First-principles data

With PBEsol+D3(BJ)-ATM, we obtain for NaBaIrH6 (F-43m) (remark: without LO-TO splitting) a highest-frequency Γ mode without LO–TO splitting of 2017 cm⁻¹.

With HSE06 hybrid DFT, we obtain for ZrAu$_{2}$ (I4/mmm) a softest optical mode frequency at q = 0 (negative if unstable) of 102.6 cm⁻¹.

With optPBE-vdW, we obtain for MgFe$_{2}$O$_{3}$ (C2/m) (remark: not the ground state) a magnetization M of 0.0 μB/atom.

Calculations on SrPd3PtAg (R3m) with DFT (PBEsol) yield a longitudinal sound velocity v$_{l}$ (polycrystalline) of 4.190 km/s, a transverse acoustic velocity v$_{T}$ in polycrystalline form of 2.069 km/s and a Debye temperature (elastic) of 264.2 K.

With r2SCAN meta-GGA, we obtain for LiSePS (Pm) a modulus of rigidity (Hill average) of 22.37 GPa, an E$_{VRH}$ of 54.52 GPa, a Poisson's ratio (Voigt–Reuss–Hill average) of 0.219, a longitudinal sound velocity v$_{l}$ (polycrystalline) of 4.430 km/s, a transverse acoustic velocity v$_{T}$ in polycrystalline form of 2.658 km/s and a Debye temperature (elastic) of 325.1 K.

With HSE06 hybrid DFT, we obtain for W$_{2}$SO$_{5}$ (P4mm) (+1.5% biaxial strain in the (110) plane, other dimensions held) (remark: doubtful: two programs disagree under PBEsol) a softest optical mode frequency at q = 0 (negative if unstable) of -135.1 cm⁻¹.

Measurements on Pd (Fm-3m) find a volume of 14.71 Å³/atom (diffraction). Calculations on Pd (Fm-3m) with HSE06 hybrid DFT yield a V/N of 15 Å3/atom.

Calculations on Mg$_{3}$Sr (Fm$\bar{3}$m) with DFT-LDA (remark: doubtful: the k-mesh, or the interpolation on it, may be too coarse) yield a mean density of states in a window of roughly ±0.2 eV centred on E$_{F}$ of 0.683 states/eV per atom and an average v$_{F}$ of 5.049 10⁵ m/s.

Calculations on Nb$_{2}$Pb (I4/mmm) with DFT (PBEsol) yield a Debye temperature (elastic) of 326.2 K.

With HISS, we obtain for ordered Ga$_{0.2}$Al$_{0.8}$As$_{0.2}$Sb$_{0.8}$ (R3m) (+1.5% biaxial strain in the (0001) plane) a V/N of 28 Å3/atom.

Calculations on SrPdSi (P63/mmc) with optPBE-vdW yield a softest optical mode frequency at q = 0 (negative if unstable) of 65.15 cm⁻¹.

Calculations on Ta$_{2}$NbIr (P4$_{2}$/mmc) with DFT-LDA yield a mean density of states in a window of roughly ±0.2 eV centred on E$_{F}$ of 0.536 states/eV per atom.

With HSE06 hybrid DFT, we obtain for MgAg$_{2}$TiSe$_{4}$ (I$\bar{4}$) a V/N of 26 Å3/atom.

With PET-OMat-S (machine-learned potential), we obtain for GaNbO$_{4}$ (I$\bar{4}$) (remark: without LO-TO splitting) a highest-frequency Γ mode without LO–TO splitting of 994 cm⁻¹.

With BEEF-vdW, we obtain for CuAuHgSiSe$_{4}$ (I$\bar{4}$) (remark: doubtful: the cell and its end members may not have kept one structure) a ΔE$_{mix}$ vs. I$\bar{4}$2m Cu$_{2}$HgSiSe$_{4}$ and I$\bar{4}$2m Au$_{2}$HgSiSe$_{4}$ of -0.397 meV per atom.

Calculations on ordered ScTe$_{0.5}$S$_{0.5}$ (R3m) (-1% biaxial strain in the (11-20) plane) with BEEF-vdW yield an average v$_{F}$ of 2.618 10⁵ m/s, a strain energy of 2.277 meV per atom and an average of the two in-plane principal stresses (tension taken as positive) of -1.643 GPa.